First-principles data

trigonal diindium tritelluride (#156) was studied in HSEsol, where its calculated band gap equals 0.00 eV. Measurements on In2Te3 (F-43m) find a band gap of 1.2 eV. GeSiO4 (P21) (at 8 GPa) was studied in HSE06@PBE, where its calculated band gap equals 6.46 eV. Within DFT (LDA), In3Al3PAs5 (P3m1) is found to have a calculated band gap of 0.51 eV. Within HSE03, monoclinic Lu4AlNbO10 (#9) (under biaxial strain of +3% in the (001) plane) is found to have a calculated band gap of 4.84 eV. orthorhombic stannous oxide (#31) (under biaxial strain of +1.2% in the (010) plane) was studied in DFT (LDA), where its calculated band gap equals 1.18 eV. Measurements on unstrained SnO (P4/nmm) find a band gap of 0.7 eV. Within r2SCAN0, orthorhombic Mg2ZnO3 (#71) is found to have a calculated band gap of 5.69 eV. Within DFT-PBE, tetragonal Ba2TiSnO6 (#99) (under biaxial strain of -1% in the (001) plane) is found to have a calculated band gap of 2.27 eV. Within DFT (LDA), rhombohedral ordered In0.4Ga0.2Al0.4Sb (#160) (uniaxial [1-100] strain of +1%) is found to have a calculated band gap of 0.00 eV.